DFT results

DFT (PBEsol) predicts that triclinic La3 Nb1 O14 Ta1 Y3 (P1) (-1.6% biaxial strain in the (001) plane) has a hole mass (harmonic mean over directions) of 1.784 m_e, an energy relative to the unstrained cell of 6.228 meV/atom and a mean in-plane stress, positive in tension of -4.429 GPa. PET-OMAD-S (machine-learned potential) predicts that trigonal Hg1 S2 Te1 Zn2 (P3m1) (on the lattice of Cd2HgS2Te) has a shear modulus (Hill average) of 14.78 GPa, a Young's modulus (Hill average) of 36.94 GPa, an elastic constant C11 of 36.73 GPa, an elastic constant C12 of 14.31 GPa, an elastic constant C13 of 14.06 GPa and an elastic constant C33 of 71.00 GPa. PET-OMat-S (machine-learned potential) predicts that hexagonal Ge3 Hf3 Ti2 (P6_3/mcm) has a lowest optical phonon at the zone centre (negative if imaginary) of 74.27 cm⁻¹. DFT (PBEsol) predicts that orthorhombic O8 Ti3 V1 (C222) has a calculated band gap of 0.00 eV. DFT (PBEsol) predicts that orthorhombic Ag1 Co1 Si2 (Pmc2_1) (-3% biaxial strain in the (100) plane) has a longest distance from Co to its first shell of neighbours of 2.398 Å and a strain normal to the (100) plane of 4.554 %. DFT (PBEsol) gives monoclinic Mn3 S1 Se2 (C2/m) (+4.5% biaxial strain in the (010) plane, other dimensions held) a net moment of 0.00 μB per atom. CHGNet 0.3.0 (machine-learned potential) predicts that orthorhombic Ge2 Mo1 Nb1 Si2 (F222) (-1.5% uniaxial strain along [100]) has an energy relative to the unstrained cell of 0.837 meV/atom and a uniaxial stress, positive in tension of -0.930 GPa. WC gives cubic Fe1 Ni2 O4 (Fd-3m) (+0.5% biaxial strain in the (001) plane) (remark: doubtful) a density of states within about 0.4 eV of the Fermi level of 0.764 states/eV per atom, an energy relative to the unstrained cell of 0.168 meV/atom and a mean in-plane stress, positive in tension of 0.588 GPa. PBE+U predicts that ScTaO4 (P-4m2) (on the lattice of AlTaO4) has a calculated band gap of 2.56 eV. DFT (r2SCAN) predicts that a nanosheet of Mo2 Se6 Zr1 (on the lattice of Hf2ZrSe6) has a density of states at the Fermi level of 0.343 states/eV per atom. PBE+D3(BJ) gives orthorhombic Mo1 Se6 Te2 W3 (Pmm2) a volume of 21.0 Å³ per atom. DFT (PBE) gives 4H-Si a volume of 20.4 Å³ per atom. Experiment gives Si (Fd-3m) a volume of 20.02 Å³/atom (300 K, diffraction). DFT (PBE) gives rhombohedral S4 Se1 Zn5 (R3m) (-2.25% uniaxial strain along [11-20]) a lattice constant c of 47.93 Å, a density of 4.298 g/cm³, a mean distance to the nearest neighbour of 2.362 Å, a shortest distance from Zn to its first shell of neighbours of 2.346 Å, a longest distance from Zn to its first shell of neighbours of 2.481 Å and a mean transverse strain of 0.632 %. optB86b-vdW predicts that orthorhombic Ni1 Pd1 Pt1 Ru1 (Pmmm) has a density of states within about 0.2 eV of the Fermi level of 1.538 states/eV per atom and a mean Fermi velocity of 2.820 10⁵ m/s. DFT (PBE) gives orthorhombic Hg3 P1 Sb1 (Pmm2) an energy of formation of 0.24 eV per atom. MACE-MPA-0 (machine-learned potential) gives monoclinic Co2 Ir1 Rh1 (P2/m) a lowest optical phonon at the zone centre (negative if imaginary) of -133.6 cm⁻¹.